Simulation summary

Calculations on NbTiN2 (C2, #5) (fixed HfTiN2 cell) with DFT-PBEsol yield an average nearest-neighbor distance of 2.156 Å and a ⟨d_NN⟩ (Nb site, 6-fold coordination) of 2.215 Å. Calculations on zinc blende indium(III) phosphide (F-43m, #216) (+3% biaxial strain parallel to (001), zero out-of-plane strain) with PBEsol0 yield a calculated minimum vertical band gap of 1.465 eV. As measured, unstrained InP (zinc blende, F-43m) has a band gap of 1.34 eV (300 K). Calculations on Gd2SeP (R-3m, #166) (under biaxial strain of +1% in the (0001) plane) with DFT-PBEsol yield a perpendicular strain ε_⊥ along the (0001) normal of -0.892 %. Calculations on Sn2TiN2O (I4/mmm, #139) with vdW-DF2 yield a calculated energy band gap of 0.0 eV. Calculations on YPbPI2 (P-6m2, #187) with PBE+D3(BJ) yield a volume of 42 A^3/atom. Calculations on In3Ga2P3As2 (R3m, #160) (at a pressure of 3 GPa) with SevenNet-0 (machine-learned potential) yield a volume of 24 A^3/atom. With DFT-PBE, we obtain for TiSnPt2S8 (C2/m) (+3.6% biaxial strain in the (001) plane) a volume of 23 A^3/atom. Calculations on AuCuSn2 (Pnnm, #58) (under biaxial strain of -1.5% in the (100) plane) with DFT-PBE yield a D(E) averaged from about 0.2 eV below to about 0.2 eV above E_F of 0.332 states/eV per atom, an energy relative to the unstrained structure of 4.445 meV/atom and a ⟨σ_∥⟩ (tension positive) of -2.127 GPa. Calculations on Pb8Se7Te (C2/m, #12) (under biaxial strain of +2% in the (100) plane) with MACE-MPA-0 (machine-learned potential) yield a volume of 31 A^3/atom. With PET-OMat-S (machine-learned potential), we obtain for hexagonal diamond tin (P6_3/mmc, #194) (-3% biaxial strain parallel to (11-20), zero out-of-plane strain) an energy relative to the unstrained structure of 19.68 meV/atom and a ⟨σ_∥⟩ (tension positive) of -2.931 GPa. Calculations on TiZrTaV (Pmm2) with DFT-PBE yield a volume of 18 A^3/atom. Calculations on Ga2AlSb3 (P3m1, #156) with GW (G₀W₀@PBE) yield a calculated energy band gap of 0.8 eV. With DFT-PBE, we obtain for a free-standing 2D crystal of Ga2SeS (remark: doubtful) a VBM depth below vacuum of 6.1 eV. Calculations on IrCo3 (Cmmm) with WC yield a magnetic moment per atom of 1.3 μB per atom. Calculations on In4Ga4Sb3As5 (P3m1) with SCAN (remark: doubtful: it includes the strain energy of another functional's geometry) yield a heat of formation of -0.2 eV per atom. Calculations on theta-aluminium oxide (+3% biaxial strain parallel to (001), zero out-of-plane strain) with HSE06@PBE yield a calculated energy band gap of 6.0 eV. When unstrained Al2O3 (θ, C2/m) is measured, the band gap is 7.4 eV. Calculations on HfZrS3Se (P3m1, #156) (+2% uniaxial strain parallel to [0001]) with PBE+D3(BJ) (remark: without LO-TO splitting) yield a maximum zone-center phonon frequency (no LO-TO splitting) of 331 cm⁻¹. With GFN1-xTB (tight binding), we obtain for Si4GeC2Sn (Pm) (Pm order with 71% unlike pairs) a volume of 17 A^3/atom. With DFT-PBE, we obtain for w-boron nitride (+1% uniaxial strain parallel to [0001]) an average high-frequency dielectric constant of 4.559. In experiments on unstrained BN (cubic, F-43m), the electronic permittivity is 4.5 (300 K). Calculations on Au5Cl3Br2 (Immm, #71) with DFT-PBEsol yield a D(E) averaged from about 0.2 eV below to about 0.2 eV above E_F of 0.202 states/eV per atom. With DFT (LDA), we obtain for Ir4CoCu4Al7 (Cmm2, #35) a magnetic moment per atom of 0.1 μB per atom. Calculations on cubic BZO (Pm-3m, #221) (initial space group Amm2) with DFT (LDA) yield an energy relative to the Pm-3m phase of 0.00 meV/atom, a Poisson's ratio from the Hill-averaged bulk and shear moduli of 0.253, a polycrystalline longitudinal elastic wave velocity v_l of 6.995 km s⁻¹, a S-wave velocity of the polycrystalline material of 4.025 km s⁻¹ and a Debye temperature from elastic constants of 547.9 K. In the lab, it shows a Poisson's ratio of 0.237 (polycrystal, 96% dense, 298 K) and a Debye temperature of 544 K (from elastic constants, ultrasonic pulse echo). Calculations on Ga3As2Sb (Imm2, #44) with DFT-PBE yield a volume of 26 A^3/atom. With HSE06@PBE, we obtain for rosiaite-type lead metaantimonate a calculated minimum vertical band gap of 3.653 eV. Calculations on La2GeSiO7 (Cm, #8) with DFT-PBEsol yield a heat of formation of -2.9 eV per atom. Calculations on W2GeSi3 (C2/m) (+1.5% uniaxial strain along [100]) with DFT-PBE yield a D(E) averaged from about 0.4 eV below to about 0.4 eV above E_F of 0.170 states/eV per atom. Calculations on a sheet of MgCl2 with PBE+D3(BJ) yield a m_h* (harmonic average over directions) of 0.948 m₀ and a mean 2D Young's modulus of 39.57 N/m. With DFT-PBEsol, we obtain for NdMn2Si2 (I4/mmm, #139) a heat of formation of -0.6 eV per atom. With DFT-PBEsol, we obtain for Mg2AsCl (P3m1, #156) a volume of 23 A^3/atom. With DFT-r2SCAN, we obtain for ThCoSn4 (Cmcm) a D(E) averaged from about 0.4 eV below to about 0.4 eV above E_F of 0.591 states/eV per atom. With DFT-PBE, we obtain for B2 MgRh a calculated density of 6.934 g/cm³, an average nearest-neighbor distance of 2.705 Å, a cell length a of 3.123 Å and a ⟨d_NN⟩ (Rh site, 8-fold coordination) of 2.705 Å. As measured, it has a = 3.099 Å (X-ray powder diffraction). With RPBE, we obtain for InGaSTe (Pmn21) (+3% uniaxial strain along [100], other dimensions held) a m_h* (harmonic average over directions) of 0.466 m₀.